Simulation summary

| crystal | space group | case | method | remark | result | expt. |
|---|---|---|---|---|---|---|
| MoZrN₂ | #166 | - | PBE | - | unit-cell parameter a 3.198 Å; unit-cell edge length c 15.04 Å; crystallographic density D_x 8.049 g/cm^3; nearest-neighbor distance averaged over all atoms 2.228 Å | - |
| HfSSe | #10 | - | PBE+D3(BJ) | - | atomic volume 23 A^3/atom | - |
| Al₆N₅P | #156 | - | PBEsol | - | atomic volume 12 A^3/atom | - |
| Fe2CoPt5 | P4/mmm | - | PET-OMat-S (machine-learned potential) | - | single-crystal elastic constant C44 115.0 GPa | - |
| W₂SSe₃ | #156 | ε_[11̄00] = -1.5%, uniaxial | GFN1-xTB (tight binding) | - | atomic volume 18 A^3/atom | - |
| rhombohedral perovskite AlBiO₃ | - | - | PBEsol | - | calculated minimum vertical band gap 2.896 eV | - |
| ZnMgSe₂ | #186 | (0001) biaxial strain, ε = +1.2% | PET-OMat-S+D3(BJ) (machine-learned potential) | without LO-TO splitting | highest phonon wavenumber at q = 0 (without LO–TO splitting) 326 cm⁻¹ | - |
| NbTaNa₂O₆ | #25 | under 3 GPa | r²SCAN | doubtful | directionally averaged hole effective mass (harmonic mean) 1.573 m_e | - |
| GaAlBi2 | P-4m2 | +2% uniaxial strain along [001] | PBE | without LO-TO splitting | highest phonon wavenumber at q = 0 (without LO–TO splitting) 264 cm⁻¹ | - |
| SnSiS₂Se₂ | - | nanosheet | r²SCAN+D3(BJ) | - | calculated minimum vertical band gap 1.066 eV | - |
| cubic ZrPbO₃ | #221 | - | RPBE | - | atomic volume 15 A^3/atom | ZrPbO3 (Pbam): volume 14.25 Å³/atom (300 K, diffraction) |
| Ge₃Si | #160 | +1.2% shear, axes [0001] and [112̄0] | Tersoff (force field) | - | softest optical mode frequency at q = 0 (negative if unstable) 119.0 cm⁻¹ | - |
| Al₂LuLaO₆ | #121 | - | r²SCAN | - | crystallographic density D_x 7.411 g/cm^3; nearest-neighbor distance averaged over all atoms 1.991 Å; unit-cell parameter a 5.254 Å; unit-cell edge length c 7.529 Å; mean Lu-site bond distance (CN = 12) 2.644 Å | - |
| CrLaGe₃ | #194 | ε_[112̄0] = -3%, uniaxial | r²SCAN | - | net magnetic moment μ 0.4 μB/atom | unstrained CrLaGe3 (hexagonal, P63/mmc): saturation moment per atom 0.24 μB (magnetization) |
| β-Ge₃N₄ | #176 | +2.4% equibiaxial strain in (0001), other strain components zero | PBEsol | doubtful | directionally averaged hole effective mass (harmonic mean) 3.389 m_e; strain energy per atom 18.55 meV per atom | - |
| NbZrSr₂O₆ | #123 | - | SevenNet-0 (machine-learned potential) | - | E_form -3.0 eV per atom | - |
| VTe₂ | - | nanosheet, in the MoTe₂ lattice | LDA | - | net magnetic moment μ 0.2 μB/atom | - |
| AgNiCo₂ | #25 | - | PBEsol | - | D(E) averaged from about 0.2 eV below to about 0.2 eV above E_F 1.174 states/eV per atom; mean Fermi speed 2.355 10⁵ m/s; near-E_F spin polarization -70.83 %; maximum atom-resolved spin moment 1.696 Bohr magnetons; direction-averaged ω_p 5.753 eV; direction-averaged ρλ 7.946 10⁻¹⁶ Ω m² | - |
| DyKS₂ | #166 | - | PBE | - | E_form -1.8 eV per atom | - |
| SnGe₂N₄ | #74 | (001) biaxial strain, ε = -0.75% | PET-MAD-S 1.6 (machine-learned potential) | - | strain energy per atom 1.476 meV per atom; mean in-plane stress (negative in compression) -2.869 GPa | - |
| MoWSe₂Te₂ | #187 | (0001) biaxial strain, ε = +1% | rev-vdW-DF2 | - | atomic volume 23 A^3/atom | - |
| Ti₂SrBaO₆ | #225 | - | RPBE | - | E_form -2.9 eV per atom | - |
| rhombohedral Al₄C₃ | #166 | - | PW91 | - | effective mass of electrons 0.35 m_e | - |
| Cu₃CsS₂ | #164 | ε_[11̄00] = -1.5%, uniaxial | PBE+D3+SOC | - | effective mass of electrons 0.49 m_e | - |